First-principles data

* BaCa<sub>2</sub>I<sub>5</sub>Br (Cm, no. 8): r2SCAN volume 44.5 A^3/atom
* CuAu-ordered CuInS2 (P-4m2): r2SCAN volume 21.2 A^3/atom [measured: CuInS2 (I-42d): volume 21.22 Å³/atom (diffraction)]
* N<sub>3</sub>SO<sub>2</sub>F (Cc, no. 9): LDA volume 13.0 A^3/atom
* MoTi<sub>3</sub>CN (Amm2, no. 38): PET-MAD-S 1.6 (machine-learned potential) volume 12.5 A^3/atom
* Mg3Sb2 (P-3m1), +1% uniaxial strain along [0001]: r2SCAN volume 26.3 A^3/atom [measured: unstrained Mg3Sb2 (P-3m1): volume 26.18 Å³/atom (diffraction)]
* In<sub>2</sub>Al<sub>2</sub>P<sub>3</sub>As (Fmm2, no. 42): WC volume 23.4 A^3/atom
* Cu3N (Pm-3m), +1.6% biaxial strain in the (110) plane: PBEsol volume 13.6 A^3/atom [measured: unstrained Cu3N (Pm-3m): volume 13.87 Å³/atom (diffraction)]
* Ti<sub>2</sub>VSi<sub>6</sub> (C222, no. 21): r2SCAN volume 13.5 A^3/atom